{"compound": "triclinic Cu₂Hg₃Ga₂S₂Cl₆", "space_group": "P1̄", "method": "HSEsol", "V/N [A^3/atom]": 27.8}
{"compound": "Cu3Ge15O26", "space_group": "Pm", "method": "r²SCAN", "V/N [A^3/atom]": 10.2}
{"compound": "LaPdAs", "space_group": "P63/mmc", "method": "r²SCAN", "V/N [A^3/atom]": 22.4}
{"compound": "rhombohedral W₄Mo₃Te₆S₈", "space_group": "R3", "method": "r2SCAN+rVV10", "V/N [A^3/atom]": 21.8}
{"compound": "OsAl2", "space_group": "Fddd", "method": "HSEsol", "V/N [A^3/atom]": 13.6}
{"compound": "Ge3Se2S", "space_group": "Pnma", "method": "r2SCAN+rVV10", "V/N [A^3/atom]": 22.9}
{"compound": "hexagonal intermetallic LiAuSn", "space_group": "P6₃/mmc", "method": "r²SCAN", "V/N [A^3/atom]": 19.3, "measured": "volume = 19.01 Å³/atom (diffraction)"}
{"compound": "tetragonal magnesium zirconium nitride Mg₂Zr₃N₅", "space_group": "I4/mmm", "method": "r2SCAN+rVV10", "V/N [A^3/atom]": 11.4}
{"compound": "monoclinic Hf₈C₂O", "space_group": "C2/m", "method": "r²SCAN", "V/N [A^3/atom]": 17.3}
{"compound": "cubic potassium neptunium boride K₆NpB₄₈", "space_group": "Pm3̄m", "method": "r²SCAN", "V/N [A^3/atom]": 10.7}
{"compound": "monoclinic SrLa₇Ni₄Se₈S₈", "space_group": "Cm", "method": "r²SCAN", "V/N [A^3/atom]": 22.8}
{"compound": "orthorhombic K₂BiTi₂NbO₉", "space_group": "Pmm2", "method": "r²SCAN", "V/N [A^3/atom]": 12.8}